Computed values

Calculations on Mo2IrRh (space group Cmmm) with HSE06 hybrid DFT yield a computed band gap of 0.00 eV.
Calculations on NaMgP (space group P-6m2) with HSE06 hybrid DFT yield a computed band gap of 0.95 eV.
Calculations on BIn4P2Sb3 (space group #160) with HSE06 hybrid DFT yield a computed band gap of 0.00 eV.
Calculations on Ba2O6ScTa (space group #12) with HSE06 hybrid DFT yield a computed band gap of 4.67 eV. Measurements on Ba2O6ScTa (Fm-3m) find a band gap of 4.66 eV (powder, diffuse reflectance).
With DFT-LDA, we obtain for NbZr2CN2 (space group Imm2) (on the lattice of HfZr2CN2) a computed band gap of 0.00 eV.
With revM11, we obtain for Al2BPAs2 (space group P3m1) a computed band gap of 5.50 eV.
Calculations on hexagonal gallium nitride (-1.2% axial strain in the [11-20] direction) with HSE06 hybrid DFT yield a computed band gap of 3.23 eV. In the lab, unstrained GaN (2H, P63mc) shows a band gap of 3.4 eV.
With PBEsol+DMFT, we obtain for tetragonal PdO (space group P42/mmc) a computed band gap of 0.00 eV. Experiment gives it an optical gap of 0.8 eV (298 K, Kramers-Kronig analysis).